MACE-MPA-0 (machine-learned potential) predicts that Co6Al7Ga (Pm) has an average volume per atom of 12.9 Å³ per atom.
PET-MAD-S 1.6 (machine-learned potential) gives monoclinic Hg4CdSe2Te3 (Cm) an average volume per atom of 33.1 Å³ per atom.
r²SCAN+SOC predicts that tetragonal W3Nb2Ta (P4/mmm) has an average volume per atom of 16.8 Å³ per atom.
PBEsol predicts that monoclinic Sn2Cu2NiSb2 (Cm) has an average volume per atom of 19.6 Å³ per atom.
PBEsol gives Y4HfZrC6 (C2/m) an average volume per atom of 14.6 Å³ per atom.
AM05 gives MgSbTe2Br (C2/m) an average volume per atom of 31.8 Å³ per atom.
PBEsol gives Sr2PdAg (Fm-3m) an average volume per atom of 26.2 Å³ per atom.
PBEsol predicts that rhombohedral ZnIrSr2 (R3m) has an average volume per atom of 31.4 Å³ per atom.
r²SCAN predicts that clinopyroxene CaZnGe2O6 (C2/c) has an average volume per atom of 11.9 Å³ per atom. As measured, CaZnGe2O6 (C2/c) has a volume of 12.01 Å³/atom (298 K, diffraction).
PET-MAD-S 1.6 (machine-learned potential) predicts that orthorhombic AgCu2Pd6V3 (Cmmm) has an average volume per atom of 14.2 Å³ per atom.
r²SCAN gives tetragonal TaSiP (P4/nmm) an average volume per atom of 15.1 Å³ per atom.
PBEsol predicts that LuSc3Ni2Ga2 (I4mm) has an average volume per atom of 17.3 Å³ per atom.
LDA gives tetragonal InAlCuAgTe4 (I-4) an average volume per atom of 28.6 Å³ per atom.
GFN1-xTB (tight binding) gives cubic ZrSe2 (zirconium(IV) selenide) (Fd-3m) an average volume per atom of 26.4 Å³ per atom.
MS2 gives rhombohedral WTa2B6 (R-3m) an average volume per atom of 9.0 Å³ per atom.
HISS gives rhombohedral Ta3HfSb4 (R3) an average volume per atom of 20.0 Å³ per atom.
r²SCAN+SOC gives W2Mo5 (I4/mmm) an average volume per atom of 15.7 Å³ per atom.
PET-OMat-S (machine-learned potential) gives Pb4MgTe2SSe2 (I4mm) an average volume per atom of 30.7 Å³ per atom.
PET-MAD-S 1.6 (machine-learned potential) gives rhombohedral SnGe4Se4Te (R3m) an average volume per atom of 25.6 Å³ per atom.
SevenNet-l3i5+D3(BJ) (machine-learned potential) predicts that triclinic Nb3Ta5O12 (P1) has an average volume per atom of 13.8 Å³ per atom.
r²SCAN predicts that KAu3Sn3 (Pmmn) has an average volume per atom of 24.3 Å³ per atom. When KAu3Sn3 (Pmmn) is measured, the volume is 23.64 Å³/atom (293 K, diffraction).
SevenNet-0 (machine-learned potential) gives tetragonal InKTe2 (I-42d) an average volume per atom of 41.7 Å³ per atom. In experiments on InKTe2 (I4/mcm), the volume is 33.53 Å³/atom (diffraction).
r²SCAN gives tetragonal Ga4InAs2Sb3 (I-4m2) an average volume per atom of 27.5 Å³ per atom.
PBEsol predicts that monoclinic CdMg2Te3 (Cc) has an average volume per atom of 33.6 Å³ per atom.